First-principles data

When AlTi (space group P2/m, #10) (+1.5% shear deformation between [001] and [010]) is calculated with PBEsol, the theoretical band gap Eg is 0.0 eV. Measurements on unstrained AlTi (phase not stated) find a band gap of 0 eV (metallic, no gap). When L10 ZnNi (under biaxial strain of -1.6% in the (001) plane) is calculated with PET-OMAD-S (machine-learned potential), the V/N is 11 A^3/atom. In experiments on unstrained ZnNi (P4/mmm), the volume is 12.19 Å³/atom (diffraction). When anatase-type SnO2 is calculated with rigid-ion Morse (force field), the ΔE relative to P63/mmc is -426.9 meV per atom. We ran PBE+D3(BJ) on nevskite (BiSe) (space group P-3m1, #164) and found that its V/N is 29 A^3/atom. As measured, BiSe (Fm-3m) has a volume of 26.87 Å³/atom (diffraction). When Ge2N2O (space group Cmc21, #36) (ε_[010] = +2%, uniaxial) is calculated with PBEsol, the V/N is 14 A^3/atom. Experimentally, unstrained Ge2N2O (Cmc21) has a volume of 13.68 Å³/atom (diffraction). When Cu2O (space group Pn-3m) (+2.4% biaxial strain in the (110) plane, other dimensions held) is calculated with PBEsol (remark: without LO-TO splitting), the highest Γ-point phonon frequency is 605 cm^-1. Experiment gives unstrained Cu2O (Pn-3m) a highest zone-centre phonon of 79 meV (Γ4- (Γ15-) mode). We ran SCAN on K2TeBr6 (space group Fm-3m, #225) (at 2 GPa) and found that its theoretical band gap Eg is 1.5 eV. As measured, K2TeBr6 (P21/c) at ambient pressure has an optical gap of 2.17 eV (optical). We ran LDA on wurtzite AlN (space group P63mc) (+1.6% uniaxial strain along [0001]) and found that its electron effective mass is 0.31 m_e. We ran PBE on Bi2SnPb (space group R3m, #160) and found that its V/N is 34 A^3/atom. We ran PBE on an ultrathin sheet of Mo2SSe3 and found that its harmonic mean of the directional hole effective masses is 0.640 m_e. We ran rev-vdW-DF2 on Ge2Ga2Te5 (space group R3m, #160) and found that its crystallographic density Dx is 6.231 g cm⁻³, its avg. NN distance rNN is 2.811 Å, its length of lattice vector a is 4.096 Å, its unit cell dimension c is 50.78 Å and its ⟨dNN⟩ (Ga site, 6-fold coordination) is 2.887 Å. When an ultrathin sheet of WTe2 (biaxially strained in plane by +3%) is calculated with PBEsol, the ionization potential (IP) is 4.9 eV.